1. α-rhodium(III) oxide: HSE unit cell dimension a 5.104 Å, c-axis lattice parameter 13.849 Å; vs experiment: a = 5.13, c = 13.85 Å (powder)
2. double perovskite Cs2TlAgBr6: GGA-PBE unit cell dimension a 11.300 Å; vs experiment: a = 11.08 Å
3. hcp technetium: SCAN single-crystal elastic constant C33 587 GPa, single-crystal elastic constant C44 105 GPa, single-crystal elastic constant C66 134 GPa
4. NaYbS2 in R-3m: HSE calculated lowest direct bandgap 2.24 eV
5. D03 Fe3Ga: r2SCAN+D3 unit cell dimension a 5.766 Å; vs experiment: a = 5.812 Å
6. Tl6SI4 in P4/mnc: HSEsol calculated E_gap 1.93 eV; vs experiment: band gap = 2.1 eV
7. LiSn2As2 in R-3m: revPBE+D3 volume per atom 21.9 Å³ per atom
8. α-SnSe in Pnma, on the r2SCAN+rVV10 structure: RPA (remark: from white Sn) ΔHf -0.51 eV atom⁻¹; vs experiment: formation enthalpy = -86.4 kJ/mol
9. wurtzite zinc sulfide: r2SCAN0 single-crystal elastic constant C33 154 GPa, single-crystal elastic constant C44 30.2 GPa, single-crystal elastic constant C66 34.8 GPa; vs experiment: C33 = 140.8 GPa, C44 = 28.6 GPa, C66 = 32.4 GPa
10. cesium tin(IV) iodide double perovskite: DFT-LDA ΔHf -0.92 eV atom⁻¹
11. BaGd2ZnO5 in Pnma: r²SCAN (remark: in its own antiferromagnetic order) magnetization M 0.00 μB per atom
12. Ni31Si12 in P321: r2SCAN+D3 single-crystal elastic constant C33 350 GPa, single-crystal elastic constant C44 69.1 GPa, single-crystal elastic constant C66 83.6 GPa
13. tellurobismuthite (bismuth telluride), structure from r2SCAN with the rVV10 vdW correction: r2SCAN+rVV10 with independent particles and r2SCAN+rVV10's gap ion-clamped dielectric constant 26.5; vs experiment: electronic permittivity = 50 (along c)
14. Ba4Ag3Ge20 in Pm-3n: SCAN unit cell dimension a 10.831 Å; vs experiment: a = 10.847 Å (clathrate type I, 298 K)
15. YFe3 in R-3m: BLYP unit cell dimension a 5.170 Å, c-axis lattice parameter 24.553 Å; vs experiment: a = 5.133, c = 24.6 Å (PuNi3 type)
16. B1 silver bromide: r2SCAN+D4 effective isotropic shear modulus μ 10.6 GPa, isotropic Young's modulus 29.5 GPa, isotropic Poisson's ratio 0.398, single-crystal elastic constant C11 72.4 GPa, single-crystal elastic constant C12 35.9 GPa, single-crystal elastic constant C13 35.9 GPa; vs experiment: shear modulus = 8.8 GPa, Young's modulus = 25.3 GPa, Poisson's ratio = 0.399 (rock salt, single crystal, 300 K, Hill average of measured single-crystal constants, ultrasonic pulse), C11 = 56.3 GPa (bromyrite, single crystal, 299 K), C12 = 32.8 GPa (cubic, single crystal, 298 K)
17. LBO (lithium triborate): r²SCAN ΔHf -2.59 eV atom⁻¹; vs experiment: formation enthalpy = -2335.9 kJ/mol, or -2.69 eV/atom (orthorhombic, 298 K)
18. skutterudite CeRu4P12: revTPSS volume per atom 15.2 Å³ per atom
19. LaCuOS (lanthanum copper oxysulfide) in P4/nmm: vdW-DF3-opt2 calculated lowest direct bandgap 1.66 eV; vs experiment: band gap = 3.1 eV (ZrCuSiAs type, direct)
20. gamma'-Bi2MoO6: r2SCAN+D3 (remark: D3 may have made this false) volume per atom 14.9 Å³ per atom; vs experiment: Bi2MoO6 (Pca21): volume = 13.62 Å³/atom (diffraction)
21. kesterite-type copper zinc germanium selenide, r²SCAN-relaxed geometry: PBE0 calculated E_gap 1.66 eV; vs experiment: band gap = 1.38 eV (powder, diffuse reflectance)
22. IrSb3 (iridium triantimonide) in Im-3: r2SCANh calculated E_gap 0.80 eV
23. Ba4Ru3O10 in Cmce: optB86b-vdW (remark: in its own antiferromagnetic order) magnetization M 0.00 μB per atom
24. barite-type potassium perchlorate: HSEsol static εr 6.6; vs experiment: static permittivity = 5.9 (orthorhombic)